Simulation summary

## TaNb2P3 (Cm, #8), Cm-type order, 25% pairs of dissimilar atoms
PET-OMat-S (machine-learned potential) results
ΔE_f: -0.96 eV per atom

## AlB3N3P (P3m1)
PET-OMat-S (machine-learned potential) results
remark: doubtful: it includes the strain energy of another functional's geometry
ΔE_f: -0.77 eV per atom

## Na2O (Fm-3m)
WC results
remark: doubtful: it includes the strain energy of another functional's geometry
relative total energy (P63/mmc phase taken as zero): -146.9 meV atom⁻¹

## Ge8SSe4Te3 (Pm, #6)
rev-vdW-DF2 results
ΔE_f: -0.18 eV per atom

## AuAgSc2 (Fm-3m, #225)
DFT-PBE results
bulk modulus K: 93 GPa

## cubic double perovskite barium magnesium tungstate, -4.5% uniaxial strain parallel to [001]
MACE-MPA-0 (machine-learned potential) results
lowest optical phonon frequency at Γ (imaginary shown as negative): 96.85 1/cm

## ordered Ta0.5Nb0.5Sb (Imm2, #44), under biaxial strain of +1.6% in the (100) plane, other dimensions fixed
DFT-PBEsol results
energy relative to the unstrained structure: 8.707 meV atom⁻¹
mean in-plane stress σ_∥ (positive = tensile): 4.400 GPa

## K2PtC2 (P-3m1, #164), strained +3.6% in shear between [11-20] and [1-100]
HSE06@PBE results
computed E_gap: 1.63 eV

## W2Mo2STe7 (Pm, #6)
DFT (LDA) results
remark: doubtful
electron effective mass m*: 0.58 mₑ

## PbSnSe3, free-standing 2D crystal, -1.2% in-plane uniaxial strain perpendicular to the shortest lattice vector
rev-vdW-DF2 results
remark: doubtful
work function φ: 5.97 eV

## Cr3V2N5 (R-3m, #166), at 15 GPa
MACE-MPA-0 (machine-learned potential) results
volume per atom: 8.0 Å^3/atom

## Ni2PtPd (C2/m, #12)
SevenNet-0 (machine-learned potential) results
volume per atom: 13.5 Å^3/atom

## MgZnO2 (Pmn21), at 10 GPa
DFT-PBEsol results
remark: without LO-TO splitting
highest optical phonon frequency at Γ: 611 1/cm

## AlBN2 (Cm), -0.8% biaxial strain in the (100) plane
DFT-PBEsol results
lowest optical phonon frequency at Γ (imaginary shown as negative): 236.0 1/cm
average electronic part of the relative permittivity: 4.957

## Zr3SnO8 (Immm, #71)
DFT-PBEsol results
volume per atom: 12.6 Å^3/atom

## HfGeSi2O8 (Immm, #71)
RPBE results
remark: without LO-TO splitting
highest optical phonon frequency at Γ: 877 1/cm

## Pb2MnZnO4 (P4/mmm, #123)
PET-OMat-S (machine-learned potential) results
remark: not the ground state
highest zone-center phonon frequency of the computed cell: 680.9 1/cm

## B2 ZrRu (Pm-3m), +2.4% biaxial strain in the (001) plane
DFT (LDA) results
remark: without LO-TO splitting
highest optical phonon frequency at Γ: 179 1/cm

## CdBr2 (cadmium dibromide), free-standing 2D crystal
RPBE results
E_vac − E_CBM: 4.14 eV

## LiCH3O3 (Pna21), -0.5% biaxial strain in the (001) plane
optB88-vdW results
electron effective mass m*: 2.98 mₑ

## In2GaAlO6 (Cm, #8), (001) in-plane biaxial strain of +2%
SevenNet-0 (machine-learned potential) results
volume per atom: 12.4 Å^3/atom

## PbGe5 (I-4m2, #119)
PET-MAD-S 1.6 (machine-learned potential) results
bulk modulus K: 54 GPa

## AuBr (aurous bromide) (Fm-3m, #225)
DFT (LDA) results
electronic DOS in a window of about ±0.2 eV centered on the Fermi energy: 0.456 states/eV per atom
average band velocity magnitude at E_F: 4.710 10⁵ m/s

## ordered Sc0.6In0.4N (I4/mmm, #139), (001) in-plane biaxial strain of -2%
DFT-PBEsol results
remark: without LO-TO splitting
highest optical phonon frequency at Γ: 602 1/cm

## Cs2VFeF8 (P2/c, #13)
PBE+U results
maximum local spin moment: 4.430 μ_B

## TiNbSi4 (F222, #22), -1.5% uniaxial strain parallel to [001]
DFT-PBEsol results
remark: doubtful
energy relative to the unstrained structure: 4.476 meV atom⁻¹

## CuLaOTe (P4/nmm, #129)
DFT-PBEsol results
mass density: 7.324 g cm⁻³
mean NN distance: 2.501 Å
a: 4.134 Å
lattice parameter c: 9.182 Å
mean La-site bond distance (CN = 4): 2.380 Å
lab value: a = 4.181, c = 9.342 Å (Rietveld refinement of powder diffraction)

## MoSSe (Cm, #8), (100) in-plane biaxial strain of +1.5%
HSE06@PBE results
computed lowest direct band-gap energy E_dir: 1.606 eV

## SrZnO2 (strontium zincate) (P4/mmm, #123)
DFT-PBEsol results
isotropic shear modulus μ (Hill approximation): 63.86 GPa
polycrystalline Young's modulus (Hill): 161.8 GPa
stiffness matrix element C11: 191.8 GPa
stiffness matrix element C12: 85.51 GPa
stiffness matrix element C13: 63.46 GPa
stiffness matrix element C33: 233.0 GPa

## Ta3TiC4 (C2/m, #12)
DFT-PBE results
volume per atom: 11.0 Å^3/atom

## EuNi2GaSi (I4mm, #107)
DFT-PBE results
net spin moment: 1.39 μB/atom

## BiAl3O6 (R3, #146)
WC results
remark: doubtful: it includes the strain energy of another functional's geometry
ΔE_f: -2.54 eV per atom